Crystal, Space group, Case, Functional, Remark, Result, experiment
ordered In₀.₅Ga₀.₅P₀.₇₅As₀.₂₅, Pmm2, "neutral As antisite on the P site (site 2 of 2), 32-atom simulation cell, with respect to the elemental phases", PBE, doubtful: it includes the strain energy of another functional's geometry, ΔE_f 0.23 eV, -
ordered CdS₀.₂Se₀.₄Te₀.₄, R3m, -, PBE, -, ΔH_f -0.53 eV atom⁻¹, -
Cd2SSe, P4/mmm, "(110) surface, 10.9 Å film", LDA, -, mean NN distance 2.667 angstrom; height difference between the highest and lowest nuclei in the film 8.670 angstrom; shortest interatomic distance d_min 2.579 angstrom, -
MgAl₂, P3̄m1, "(101̄1) slab, 5.1 Å thick layer", PBEsol, -, workfunction 4.00 eV, -
marcasite-type iron diselenide, Pnnm, "I at the Se position, on 1 of 16 sublattice sites", PBE, -, substitution energy E_sub 1.60 eV, -
ordered In₀.₂₅Ga₀.₅Al₀.₂₅As, P3m1, "neutral As antisite on the Ga site (site 2 of 2), 32 atoms/cell", PBEsol, -, average displacement of first-nearest-neighbor atoms away from the defect site 0.095 angstrom; largest displacement of a host atom 0.115 angstrom, -
NiO, R-3m, "P substituting for O, 1 in 14", PBEsol, -, "a 2.953 angstrom; unit cell dimension c 7.153 angstrom; ⟨d_NN⟩ (dopant site, 6-fold coordination) 2.133 angstrom; ΔV_atom/V_atom 2.978 %", -
L12 LuGa₃, -, "(111) slab, 9.6 Å thick layer", LDA, doubtful: it includes the strain energy of another functional's geometry, surface formation energy 1.25 J m-2, -
W₂MoSi₆, Fmmm, -, PBE, -, DOS near E_F (about ±0.4 eV) 0.126 states/eV per atom, -
ordered In₀.₅Ga₀.₅As, Pmn2₁, "(100) slab, 16.5 Å thick layer", PBEsol, -, surface formation energy 0.49 J m-2, -
distrontium cuprate (Sr₂CuO₃), Immm, -, SevenNet-l3i5 (machine-learned potential), -, average volume per atom 14.9 Å^3/atom, volume 14.54 Å³/atom (diffraction)
omega-phase titanium, -, "(101̄0) slab, 16.7 Å thick layer", r2SCAN, -, surface formation energy 2.31 J m-2, Ti (phase not stated): mean surface energy 1.69 J/m² (at melting point)
Sc3Pb, I4/mmm, "(100) surface, 4.3 Å film", PBEsol, -, DOS near E_F (about ±0.2 eV) 2.088 states/eV per atom, -
Sn₂AsPCl₂, Pm, "freestanding sheet, layer count 1", rVV10, -, computed electronic band gap 1.29 eV, -
CaMgSe₂, P4/mmm, -, r2SCAN, -, crystal density 3.917 g/cm³; mean NN distance 2.866 angstrom; average distance from Mg to its 6 nearest neighbors 2.867 angstrom; average distance from Ca to its 6 nearest neighbors 2.867 angstrom, -
ordered Sn₀.₅Si₀.₂₅Ge₀.₂₅SeS, -, freestanding sheet, HSE06@PBE, -, computed electronic band gap 0.99 eV, -
TaRu₂Al, P4/mmm, "(110) slab, 8.8 Å thick layer", PBE, -, surface formation energy 2.37 J m-2, -
MoPt₂, Immm, "(001) slab, 12.4 Å thick layer", PBEsol, -, mean NN distance 2.697 angstrom; height difference between the highest and lowest nuclei in the film 10.84 angstrom; shortest interatomic distance d_min 2.673 angstrom, -
beta-silicon nitride, -, "(0001) slab, 4.4 Å thick layer", PBEsol, -, ionization energy 5.74 eV, -
CsCNS, Pnma, "(100) slab, 8.2 Å thick layer", PBE, -, ionization energy 5.44 eV, -
TiRuO4, Cmmm, -, PBE, -, net magnetic moment μ 0.22 μB per atom, -
SrAg₄Sb₂, R3̄m, "(101̄0) slab, 4.1 Å thick layer", r2SCAN, -, mean NN distance 2.806 angstrom; height difference between the highest and lowest nuclei in the film 4.344 angstrom; shortest interatomic distance d_min 2.676 angstrom, -
sphalerite zinc(II) selenide, -, "(110) slab, 15.9 Å thick layer", PBE, -, computed electronic band gap 1.69 eV, bulk ZnSe (F-43m): band gap 2.8 eV (bulk)
FeNiB₂, Pmc2₁, "(010) slab, 7.9 Å thick layer", PBE, doubtful, surface formation energy 2.68 J m-2, -
gallium niobate (GaNbO₄), Cmmm, "(010) slab, 6.7 Å thick layer", PBE, -, ionization energy 7.37 eV, -
ordered Ta₀.₈Nb₀.₂C, C2/m, "neutral H interstitial, 30-atom simulation cell, with respect to the elemental phases", PBEsol, -, ΔE_f 1.78 eV, -
Sb₂SSeTe, R3m, "freestanding sheet, layer count 1", r²SCAN+rVV10, doubtful, ionization energy 6.02 eV, -
2H-WSSe, -, "freestanding sheet, layer count 1", LDA, -, orientationally averaged effective hole mass (harmonic average) 0.471 m0, -
Fe6AlAsN2, I-42m, "(100) surface, 5.2 Å film", r2SCAN, doubtful: it includes the strain energy of another functional's geometry, surface formation energy 1.34 J m-2, -
KRbSn2O3, R-3m, -, MACE-MPA-0 (machine-learned potential), -, average volume per atom 24.5 Å^3/atom, -
NiCu₃, C2/m, "(010) slab, 3.8 Å thick layer", PBEsol, -, spin polarization around the Fermi energy -25.11 %; largest local spin magnetic moment μ_spin 0.476 Bohr magnetons, -
TaMoC₂, P6̄m2, "(112̄0) slab, 8.9 Å thick layer", r2SCAN, -, mean NN distance 2.119 angstrom; height difference between the highest and lowest nuclei in the film 7.292 angstrom; shortest interatomic distance d_min 1.992 angstrom, -